Compound & Space group & System & Theory & Result & experimental value \\
\hline
Al4 Ir1 Rh3 & #229 & - & GGA-PBEsol & density 9.577 g/cm³; mean distance to the nearest neighbour 2.578 Å; lattice constant a 5.955 Å; mean distance from Ir to its 8 nearest neighbours 2.578 Å; mean distance from Rh to its 8 nearest neighbours 2.578 Å & - \\
lanthanum hexaboride & #221 & biaxial ε$_{∥}$ = -1.6%, (001) plane & GGA-PBEsol & density 4.952 g/cm³; mean distance to the nearest neighbour 1.824 Å; shortest distance from B to its first shell of neighbours 1.619 Å; longest distance from B to its first shell of neighbours 1.744 Å; strain normal to the (001) plane 0.183 % & unstrained LaB6 (cubic, CsCl type, Pm-3m): density = 4.72 g/cm³ \\
copper & - & - & GGA-PBEsol & density 9.347 g/cm³; mean distance to the nearest neighbour 2.518 Å; lattice constant a 3.561 Å; mean distance from the Cu site to its 12 nearest neighbours 2.518 Å & density = 8.9 g/cm³ (fcc, 298 K), a = 3.615 Å (fcc, precise measurement) \\
Ag3 Li1 Mg2 & #164 & - & GGA-PBEsol & density 6.194 g/cm³; mean distance to the nearest neighbour 2.777 Å; lattice constant a 4.569 Å; lattice constant c 5.621 Å; mean distance from Mg to its 8 nearest neighbours 2.806 Å; mean distance from Li to its 8 nearest neighbours 2.795 Å & - \\
Si1 Ta1 Ti1 & #156 & - & GGA-PBEsol & density 8.778 g/cm³; mean distance to the nearest neighbour 2.685 Å; lattice constant a 2.949 Å; lattice constant c 6.453 Å; mean distance from the Ti site to its 6 nearest neighbours 2.768 Å & - \\
Li2O & Fm-3m & - & GGA-PBEsol & density 2.063 g/cm³; mean distance to the nearest neighbour 1.984 Å; lattice constant a 4.582 Å; mean distance from the Li site to its 4 nearest neighbours 1.984 Å & density = 2.013 g/cm³ (given as specific gravity), a = 4.61 Å (300 K, neutron diffraction) \\
B2 ZrRu & - & - & GGA-PBEsol & density 9.460 g/cm³; mean distance to the nearest neighbour 2.799 Å; lattice constant a 3.232 Å; mean distance from the Zr site to its 8 nearest neighbours 2.799 Å & a = 3.25 Å (CsCl type) \\
ordered In$_{0.25}$Al$_{0.75}$Sb & #215 & - & GGA-PBEsol & density 4.639 g/cm³; mean distance to the nearest neighbour 2.694 Å; lattice constant a 6.252 Å; mean distance from the Sb site to its 4 nearest neighbours 2.708 Å & - \\
fluorite-type nickel disilicide & - & -1.5% axial strain in the [001] direction & GGA-PBEsol & density 4.885 g/cm³; mean distance to the nearest neighbour 2.332 Å; shortest distance from Si to its first shell of neighbours 2.332 Å; longest distance from Si to its first shell of neighbours 2.332 Å; mean transverse strain 0.658 % & unstrained NiSi2 (C1, Fm-3m): density = 4.859 g/cm³ (X-ray) \\
antiperovskite Sr$_{3}$NSb & #221 & - & GGA-PBEsol & density 4.867 g/cm³; mean distance to the nearest neighbour 2.784 Å; lattice constant a 5.143 Å; mean distance from the Sb site to its 12 nearest neighbours 3.636 Å & a = 5.173 Å (Guinier powder XRD) \\
Al1 Pt2 Ta1 & #123 & - & GGA-PBEsol & density 16.49 g/cm³; mean distance to the nearest neighbour 2.683 Å; lattice constant a 2.865 Å; lattice constant c 7.336 Å; mean distance from the Pt site to its 14 nearest neighbours 2.906 Å & - \\
RuCoSi2 & P4/mmm & - & GGA-PBEsol & density 7.860 g/cm³; mean distance to the nearest neighbour 2.434 Å; lattice constant a 2.875 Å; lattice constant c 5.525 Å; mean distance from the Si site to its 14 nearest neighbours 2.621 Å & - \\